Computed values

| Crystal | Symmetry | Case | lab value | Method | Remark | Result |
|---|---|---|---|---|---|---|
| tetragonal Cs2RbTlCl4 | I4/mmm, #139 | uniaxially strained by +1% along [001] | - | r2SCAN0 | - | calculated Eg (direct) 5.970 eV; E_strain 0.311 meV per atom; uniaxial tensile stress (negative in compression) 0.342 GPa |
| Ca2CuZn3 | R-3m | - | - | MACE-MPA-0 (machine-learned potential) | without LO-TO splitting | highest optical phonon frequency at Γ 172 cm⁻¹ |
| monoclinic SrZrSi2O7 | C2, #5 | same cell size and shape as SrZrGe2O7 | - | DFT (PBEsol) | without LO-TO splitting | highest optical phonon frequency at Γ 888 cm⁻¹ |
| rhombohedral HgZn4Te5 | R3m, #160 | +3% strain along the [1-100] axis, no transverse cell relaxation | - | MACE-MPA-0 (machine-learned potential) | - | E_strain 5.965 meV per atom; uniaxial tensile stress (negative in compression) 1.987 GPa |
| rhombohedral LaNiAgGa | R3m, #160 | - | - | DFT (PBEsol) | - | lowest zone-center optical phonon frequency (negative if imaginary) 96.09 cm⁻¹ |
| c-BP | - | (111) in-plane biaxial strain of -2.4% | unstrained BP (F-43m): band gap 2.0 eV (300 K) | r2SCAN meta-GGA | - | calculated band gap 1.23 eV |
| tetragonal Ag2Ru5 | I4/mmm, #139 | - | - | MACE-MPA-0 (machine-learned potential) | - | V/N 15.1 A^3/atom |
| tetragonal CaZrSb | P4/nmm, #129 | - | - | HSE06 hybrid DFT | - | V/N 26.6 A^3/atom |